## HfVSi4C6 (Cm, monoclinic)
MACE-MPA-0 (machine-learned potential) results
bulk modulus K: 176 GPa

## FeCo2Ga (Fm-3m)
PBEsol results
mean atomic volume: 11 Å³/atom
observed: volume 11.80 Å³/atom (diffraction)

## Al3CoNi (P3m1)
HSE06 results
density of states N(E) averaged over approximately E_F ± 0.2 eV: 0.384 states/eV per atom
Voigt–Reuss–Hill shear modulus: 87.08 GPa
E_VRH: 218.6 GPa
elastic modulus C11: 254.9 GPa
elastic modulus C12: 98.16 GPa
elastic modulus C13: 84.17 GPa

## ordered EuZnGe0.5Sn0.5 (P-6m2, hexagonal)
r²SCAN results
remark: doubtful: it relaxed to a cell whose proportions differ from the given one's by over 8%
transverse elastic wave velocity in the polycrystal: 2.242 km s⁻¹
Debye temperature (elastic): 253.7 K

## Fe2CoPdNi4 (P4/mmm), on the lattice of Fe2PtPdNi4
HSE03 results
density of states N(E) averaged over approximately E_F ± 0.2 eV: 0.314 states/eV per atom
electron spin polarization in an energy window around E_F: -47.28 %
maximum spin magnetic moment on a single atom: 3.597 μB

## rhodium bismuth selenide RhBiSe (P213, cubic)
sX-LDA results
calculated electronic band gap: 0.5 eV

## Li-Nb-Rh-In compound LiNbRhIn (F-43m, cubic)
MACE-MPA-0 (machine-learned potential) results
bulk modulus K: 154 GPa

## tetragonal perovskite SrHfO3, [110] axis strained uniaxially by +1.5%
LDA results
electron effective mass: 0.60 m0

## CBrN (I4mm, tetragonal)
rVV10 results
remark: doubtful
hole effective mass (harmonic mean over directions): 1.490 m0

## Sr-Ag compound SrAg4 (I4/mmm, tetragonal)
AM05 results
density of states N(E) averaged over approximately E_F ± 0.2 eV: 0.352 states/eV per atom

## HfFeBC (P4/nmm, tetragonal)
MS2 results
remark: not the ground state
density of states N(E) averaged over approximately E_F ± 0.2 eV: 0.273 states/eV per atom
electron spin polarization in an energy window around E_F: -29.71 %
maximum spin magnetic moment on a single atom: 1.495 μB

## BaLaFeRuO6 (P-421m, tetragonal)
PBEsol results
net spin moment: 0.6 μB/atom